[r2SCAN] NScSn (space group P-6m2): volume per atom = 17.5 Å³ per atom
[r2SCAN+D3(BJ)] CuGeILa (space group R-3m): volume per atom = 27.5 Å³ per atom
[r2SCAN] Zr3Ni4Si3Ge (space group Imm2), -1% biaxial strain in the (001) plane: volume per atom = 14.2 Å³ per atom
[SevenNet-l3i5 (machine-learned potential)] Bi2KO6Ru (space group R3): volume per atom = 15.9 Å³ per atom
[PET-OMat-S (machine-learned potential)] PtSe2 (space group Pnnm): volume per atom = 21.3 Å³ per atom [experimental value: PtSe2 (P-3m1): volume 20.18 Å³/atom (diffraction)]
[PBEsol] La2LuO9Y3 (space group P3m1), uniaxial strain ε = -2.4% along [0001]: volume per atom = 13.9 Å³ per atom
[LDA] ordered Cd0.8Zn0.2S (space group I-4m2), (001)-plane biaxial strain: -1.6%: volume per atom = 22.6 Å³ per atom
[PET-OMat-S (machine-learned potential)] Al4Ba2CuIr (space group Amm2), (100)-plane biaxial strain: -2.4%: volume per atom = 23.4 Å³ per atom
[r2SCAN] AsAu2PSr2 (space group P-6m2), uniaxial strain ε = -1.2% along [11-20]: volume per atom = 23.9 Å³ per atom
[GFN1-xTB (tight binding)] S7TeW3Zr (space group P3m1), under an applied pressure of 1 GPa (remark: doubtful: it relaxed to a cell whose proportions differ from the given one's by over 8%): volume per atom = 18.0 Å³ per atom
[optB88-vdW] TiAl7 (space group Fm-3m): volume per atom = 16.3 Å³ per atom
[r2SCAN] NTi6Y2 (space group P-3m1), under an applied pressure of 4.5 GPa: volume per atom = 18.0 Å³ per atom
[PET-MAD-S 1.6 (machine-learned potential)] Ca3Hf4Sb8Sr (space group R-3m), under an applied pressure of 2 GPa: volume per atom = 27.4 Å³ per atom
[MACE-MPA-0+D3(BJ) (machine-learned potential)] O7P4Se (space group P-1): volume per atom = 16.0 Å³ per atom
[HSE12s] Cu5Ir (space group R32), (10-10)-plane biaxial strain: -1.5%: volume per atom = 12.3 Å³ per atom
[LAK] Cd3PtGa3Ge2 (space group P-62m): volume per atom = 20.1 Å³ per atom
[optB86b-vdW] AgCu2Pt (space group P2/m): volume per atom = 14.1 Å³ per atom
[r2SCAN] CdLi2STe (space group P3m1), (0001)-plane biaxial strain: +1.5%: volume per atom = 22.9 Å³ per atom
[MACE-MPA-0 (machine-learned potential)] BGaV2 (space group P6_3/mmc): volume per atom = 12.6 Å³ per atom
[LAK] CdHgSeTe (space group Pmm2), (010)-plane biaxial strain: +3%: volume per atom = 35.5 Å³ per atom
[PBEsol] MgPdRh6 (space group C2/m): volume per atom = 14.0 Å³ per atom
[OFR2] FeF3 (space group Pm-3m), spins parallel: volume per atom = 14.3 Å³ per atom [experimental value: FeF3 (R-3c): volume 12.98 Å³/atom (diffraction)]
[HSE12] Au2CuPbTe4 (space group I-42m): volume per atom = 30.9 Å³ per atom
[PET-MAD-S 1.6 (machine-learned potential)] Be2HgSe3TeZn (space group Cm), (001)-plane biaxial strain: -0.8%: volume per atom = 22.7 Å³ per atom